Task: estimate the DD-r2SCANH result for KInSiGeO$_6$ (space group C2, No. 5).
Answer: calculated energy gap 6.76 eV

Task: estimate the LAK result for BaLu3 (space group P4/mmm) (on the lattice of BaLa3).
Answer: calculated energy gap 0.00 eV

Task: estimate the HSE06 result for K2ZnS2 (space group Ibam).
Answer: calculated energy gap 3.74 eV
Experimentally, it has a band gap of 3.9 eV (powder, diffuse reflectance).

Q: What does HSE06 give for Rh$_3$Pt$_3$Au$_2$Zn$_4$ (space group I4/mmm, No. 139) (-1.6% uniaxial deformation along [001])?
A: The calculated energy gap is 0.00 eV.